First-principles data

Compound  Symmetry  Case  Method  Remark  net magnetic moment μ [μB/atom]  measured
Mn5ZnGa2(100) slab  I4/mmm, No. 139  3.8 Å thick  HSE12  doubtful: the cells may be in different spin or electronic states, so their differences needn't come from the stated change  2.0  -
GdF3  Pnma, No. 62  -  HSE06  -  1.8  saturation moment per atom = 1.75 μB (powder, 2 K, VSM magnetometry)
RuCoGa2  Fm-3m  (110) surface, 4.1 Å film  HSE12s  -  0.7  -
Co3Rh2PtNi2  Cm  -  PBEsol  -  1.0  -
Rb2VCl3F(100) slab  Immm, No. 71  10.5 Å thick  BEEF-vdW  not the ground state  0.4  -
CaVGe3(11-20) slab  P6_3/mmc, No. 194  9.2 Å thick  r2SCAN  -  0.3  -
DyAl3(111) slab  Pm-3m, No. 221  9.7 Å thick  PBEsol  -  1.2  -
CrMn2Si(110) slab  P4/mmm, No. 123  3.9 Å thick  r2SCAN  doubtful  0.8  -
Co5Si  P4/mmm, No. 123  -  mBEEF  -  1.2  -
SrMnTeO6  P312, No. 149  -  r²SCAN+rVV10  -  0.3  -
UBiTe(100) slab  P4/nmm, No. 129  8.7 Å thick  PBEsol+D4  -  0.9  -
TlCuBiCl6(100) slab  C2, No. 5  13.8 Å thick  HSE06  -  0.1  -
Zr3Fe(110) slab  P4/mmm, No. 123  6.8 Å thick  PBEsol  doubtful  0.1  -
NdOBr  P4/nmm, No. 129  -  r2SCAN  -  1.0  -
Fe13Si2  C2/m, No. 12  -  WC  -  1.7  -
Rh2CoAl3  P4/mmm, No. 123  -  LDA (VWN)  -  0.0  -